Computed values

Calculations on a S substitutional on N (site 4 of 4) in α-Si3N4 (1 in every 16 substituted) with PBE yield a lattice constant a of 7.891 Å, a lattice constant c of 5.704 Å, a mean distance from the doped site to its 3 nearest neighbours of 2.181 Å and a change in volume per atom of 2.892 %.
With PET-OMat-S (machine-learned potential), we obtain for Si5Ge3Sn2 (space group R3m) a shear modulus (Hill average) of 38.51 GPa, a Young's modulus (Hill average) of 95.52 GPa, an elastic constant C11 of 114.7 GPa, an elastic constant C12 of 33.06 GPa, an elastic constant C13 of 31.21 GPa and an elastic constant C33 of 131.6 GPa.
Calculations on Hf2CN (space group P4/mmm) with LDA yield a density of states within about 0.4 eV of the Fermi level of 0.220 states/eV per atom and an energy of mixing from HfN and HfC in the Fm-3m structure of -60.51 meV/atom.
Calculations on Ga3AlEu (space group I4mm) with PBE yield a formation energy of -0.41 eV per atom.
With r2SCAN, we obtain for a neutral Sb-on-In antisite (site 6 of 6) in In6AsSb5 (space group P3m1) (36-atom supercell, referenced to the pure elements) a formation energy of 1.73 eV.
Calculations on SnAuPtGe7 (space group P1) with PBEsol yield a density of 8.990 g/cm³, a mean distance to the nearest neighbour of 2.615 Å, a lattice constant a of 5.927 Å, a lattice constant b of 6.010 Å, a lattice constant c of 6.062 Å and a mean distance from Sn to its 4 nearest neighbours of 2.790 Å.
Calculations on a 2D sheet of SnGeBi4Te8 (space group Cm) (2 layers thick) with PBE+D3(BJ) yield a cleavage energy of 0.51 J/m².
With LDA, we obtain for a neutral missing K atom (9-fold site) in K3P (space group P63/mmc) (periodic cell with 24 atoms) a largest spin moment on one atom of 0.080 μB.
With PBEsol, we obtain for a film with its surfaces parallel to the (0001) planes of Ni2Co (slab thickness ca. 12 Å, Miller indices {111} referred to the underlying cubic lattice) a density of states within about 0.2 eV of the Fermi level of 1.295 states/eV per atom, a spin polarisation near the Fermi level of -75.08 % and a largest spin moment on one atom of 1.707 μB.
Calculations on MoSi3C4 (space group P3m1) with PBEsol yield a density of states within about 0.4 eV of the Fermi level of 0.230 states/eV per atom.
With PBE, we obtain for a 2D sheet of PtSnS4 an electron affinity of 4.77 eV.
When ZrO2 (monoclinic, P21/c) is measured, the smallest direct gap is 5.3 eV (electron energy loss spectroscopy). With PBEsol, we obtain for anatase-type ZrO2 (space group I41/amd) a calculated smallest direct gap of 4.108 eV.
Calculations on a Ru substitutional on Fe (next to 4 Fe and 8 Ni) in Ni2CoFe3 (space group P4/mmm) (16.7% Ru-doped, under +1% (001) epitaxial strain) with PBE yield a density of states within about 0.4 eV of the Fermi level of 1.184 states/eV per atom, a spin polarisation near the Fermi level of -23.78 %, a net spin moment of the cell of 18.75 μB and a largest spin moment on one atom of 2.648 μB.
Calculations on a sheet of HfSnSe2Te2 (space group Pm) (2 layers) with rev-vdW-DF2 (remark: doubtful) yield a work function of 5.54 eV.
Calculations on the (110) surface of zinc-blende CdSe (space group F-43m) (10.8 Å film) with PBE yield a surface energy of 0.28 J/m².
Calculations on a Zn substitutional on Al (site 1 of 3) in Al2O3 (space group R-3) (1 in every 16 substituted) with LDA yield a lattice constant a of 4.806 Å, a lattice constant c of 13.38 Å, a mean distance from the doped site to its 6 nearest neighbours of 2.003 Å and a change in volume per atom of 1.448 %.
With PBE+D3(BJ), we obtain for the (11-20) facet of AlGaSb2 (space group P3m1) (thickness t = 8.7 Å) an electron affinity of 3.94 eV.
Calculations on AlBN2 (space group Amm2) with rVV10 yield a volume of 11.1 Å³ per atom.
Calculations on an In substitutional on Pb in tetragonal perovskite TiPbO3 (doped with 25% indium) with PBEsol yield a net spin moment of the cell of 0.968 μB and a largest spin moment on one atom of 0.383 μB.
Calculations on Ga3In3AsSb5 (space group Cm) with LAK (remark: doubtful: it includes the strain energy of another functional's geometry) yield a formation energy of -0.29 eV per atom.
Calculations on TiZrBa2O6 (space group P4mm) with r2SCAN yield a volume of 14.0 Å³ per atom.
Calculations on a C substitutional on N (next to 3 La and 3 Y) in Y2LaN3 (space group P-3m1) (1 in every 12 substituted) with PBE yield a net spin moment of the cell of 0.964 μB and a largest spin moment on one atom of 0.262 μB.
In the lab, undoped Ga0.5In0.5P (CuPt-ordered, R3m) shows a band gap of 1.85 eV (298 K, ordered alloy, smallest gap observed). With HSE06, we obtain for a neutral Ga-on-In antisite in CuPt-ordered InGaP2 (space group R3m) (28-atom cell) a calculated widest gap near the Fermi level of 1.538 eV and a calculated gap between filled and empty levels of 1.538 eV.
Calculations on the (11-20) facet of Ga3PAsSb (space group P3m1) (thickness t = 8.2 Å) with PBE yield an electron affinity of 3.90 eV.
With PBEsol, we obtain for SnMg2O2Se2 (space group Cm) (remark: doubtful: the gap is so narrow that the bands may be inverted) an electron effective mass of 0.22 electron masses.
With SevenNet-0 (machine-learned potential), we obtain for a neutral missing O atom (site 4 of 6) in TiSiO4 (space group P2) (36-atom supercell, referenced to the pure elements) a formation energy of 5.53 eV.
Calculations on a P substitutional on N (site 1 of 6) in Al2Ga3InN6 (space group Cm) (1 in every 12 substituted) with PBE yield a lattice constant a of 17.38 Å, a lattice constant b of 3.288 Å, a lattice constant c of 5.319 Å, a mean distance from the doped site to its 4 nearest neighbours of 2.284 Å and a change in volume per atom of 5.303 %.
Calculations on the (100) facet of Ti2SiGe3 (space group C2) (thickness t = 8.7 Å) with PBE yield a calculated band gap of 0.00 eV.
Experimentally, AlN (wurtzite, P63mc) has an electron affinity of 1.9 eV (298 K). With HSE06@PBE, we obtain for the (10-10) facet of wurtzite AlN (thickness t = 5.4 Å) an electron affinity of 2.82 eV.
Calculations on Ti3Co3Ge2Si (space group P3) with r2SCAN+SOC yield a density of states within about 0.4 eV of the Fermi level of 0.662 states/eV per atom.
With LDA, we obtain for the (100) facet of AlAg3 (space group Pmmn) (thickness t = 9.2 Å) a calculated band gap of 0.00 eV.
Calculations on a neutral missing Mo atom (next to 3 Mo, 3 Nb and 2 W) in Mo3W3Nb (space group R3m) (28-atom supercell, referenced to the pure elements) with PBEsol yield a formation energy of 3.68 eV.